First-principles data

rhombohedral ScBiFe$_2$O$_6$ [No. 146], spins antiparallel between neighbouring (0001) planes by DFT-PBE -> volume 11.9 Å³ per atom
2H-tungsten disulphide [No. 194] by r2SCAN+D3(BJ) -> volume 18.0 Å³ per atom; vs measured: volume 17.68 Å³/atom (diffraction)
NaCl-type indium(III) phosphide by r2SCAN+SOC -> volume 20.7 Å³ per atom; vs measured: InP (F-43m): volume 25.03 Å³/atom (diffraction)
monoclinic GeSi$_2$ [No. 8], uniaxial strain ε = +1% along [010] by DFT-PBEsol -> volume 21.0 Å³ per atom
cubic elemental silver (Ag) [No. 229] by PW91 -> volume 17.9 Å³ per atom; vs measured: Ag (Fm-3m): volume 16.87 Å³/atom (diffraction)
zinc metagermanate ilmenite by DFT-PBEsol -> volume 9.9 Å³ per atom
orthorhombic PbSnPF [No. 38], P = 1 GPa by PET-MAD-S 1.6 (machine-learned potential) (remark: doubtful: it relaxed to a cell whose proportions differ from the given one's by over 8%) -> volume 22.9 Å³ per atom
Y2CoGa8 [P4/mmm], -2% uniaxial strain along [001] by MACE-MPA-0 (machine-learned potential) -> volume 18.1 Å³ per atom